crystal	space group	system	functional	remark	result	measured
cesium iodide	Fm-3m, #225	-	SevenNet-0+D3(BJ) (machine-learned potential)	-	formation energy per atom -1.81 eV per atom	CsI (Pm-3m): formation enthalpy -346.6 kJ/mol (298.15 K, evaluated thermochemical data)
zirconium diselenide	P63/mmc, #194	2D form, 5 layers	PBE+D3(BJ)	doubtful	electronic DOS in a window of about ±0.2 eV centered on the Fermi energy 0.185 states/eV per atom	-
InAl3N4	P3m1	(11-20) surface, 4.8 Å film	HSE06@PBE	-	electron affinity (EA) 3.81 eV	-
R-manganese dioxide(100) slab	-	9.0 Å film	LDA	not the ground state	mean NN distance 1.813 angstrom; distance between the top and bottom atomic planes of the slab 8.380 angstrom; separation of the closest pair of atoms 1.784 angstrom	-
Bi2 Li1 Na1 O6	R32, #155	-	mBJ	-	electron effective mass 0.70 m₀	-
marcasite-type nickel diantimonide(010) slab	-	15.7 Å film	PBE	-	E_vac − E_F 4.45 eV	-
FeCoNi	Imm2	(010) surface, 3.5 Å film	LDA	-	E_vac − E_F 5.11 eV	-
CuPt-type GaAs0.5Sb0.5	-	substitutional selenium on the arsenic site, 1 in 7	PBEsol	-	electronic DOS in a window of about ±0.4 eV centered on the Fermi energy 0.120 states/eV per atom	-
germanium nitride	I-43d, #220	substitutional bismuth on the germanium site, 16.7% Bi	SCAN	doubtful	total magnetization of the cell 0.428 Bohr magnetons; largest local spin magnetic moment μ_spin 0.072 Bohr magnetons	-
Ge3 Si2 Sn1(11-20) slab	P3m1, #156	4.1 Å film, hydrogen-capped	LDA	-	calculated band gap 1.96 eV	-
Ge1 Ir1 Pd1(100) slab	P4/nmm, #129	5.7 Å film	PBEsol	-	electronic DOS in a window of about ±0.2 eV centered on the Fermi energy 0.798 states/eV per atom	-
NiAs-type magnesium telluride	-	neutral interstitial oxygen, 48-atom cell, Mg-rich	PBE+D3	doubtful: it includes the strain energy of another functional's geometry	formation energy E_f -1.77 eV	-
β-tin	-	-	PBEsol	-	electronic DOS in a window of about ±0.4 eV centered on the Fermi energy 0.470 states/eV per atom	-
Ni2B	I4/mcm	(101) surface, 8.0 Å film	vdW-DF-cx	-	E_vac − E_F 5.01 eV	-
Bi1 S2 Sb3 Se1 Te3	Cm, #8	-	MACE-MPA-0+D3(BJ) (machine-learned potential)	-	volume per atom 28.4 Å3/atom	-
Ag1 As1 Ca1(11-20) slab	P63/mmc, #194	8.8 Å film	PBE+D3(BJ)	-	electron affinity (EA) 3.34 eV	-